Calculated properties

GeS2 [P41212] by r²SCAN-L -> hole mass (harmonic mean over directions) 0.912 m_e
LaHAt2 [No. 160] by vdW-DF2 -> hole mass (harmonic mean over directions) 1.165 m_e
Mn2FeCo [Imm2] by MEAM (force field) -> volume 11.7 Å³/atom
WAu7 [No. 139] by r2SCAN -> theoretical band gap 0.00 eV
C4H8N2O2Se [No. 2] by HSE06+D3 (remark: doubtful) -> electron effective mass 3.19 m_e
MnFe3Co3Pt [Pmm2], +1.6% biaxial strain in the (010) plane by r2SCAN -> volume 12.6 Å³/atom
Sr2SnO4 [No. 14], ε_[010] = +0.8%, uniaxial by PBE0 -> theoretical band gap 4.80 eV [measured: unstrained Sr2SnO4 (Cmce): optical gap = 4.6 eV (roughly, at an unstated temperature, by optical absorption)]
Cs2H2Te [C2/c], +2% biaxial strain in the (010) plane, other dimensions held by r2SCAN -> theoretical smallest direct gap 3.247 eV
YFe2Al2 [I4/mmm] by PBEsol -> transverse speed of sound in a polycrystal 2.893 km/s, elastic Debye temperature 384.0 K
C2I4O2Pt2 [No. 15], pressurized to 1 GPa by DD-r²SCANH -> theoretical band gap 2.88 eV
L12 Pt3Al, (110)-plane biaxial strain: +1.6%, cell clamped out of plane by LAK -> density of states within about 0.2 eV of the Fermi level 0.721 states/eV per atom, mean Fermi velocity 3.808 10⁵ m/s, energy relative to the unstrained cell 10.69 meV/atom, mean in-plane stress, positive in tension 6.857 GPa
Fr2KInCl6 [Fm-3m] by r2SCAN -> onset of strong absorption (10 per μm) 5.146 eV, reflectance at 589 nm 7.100 %, refractive index at 589 nm 1.726, extinction coefficient at 589 nm 0.000, refractive index at 193 nm 2.196, extinction coefficient at 193 nm 0.045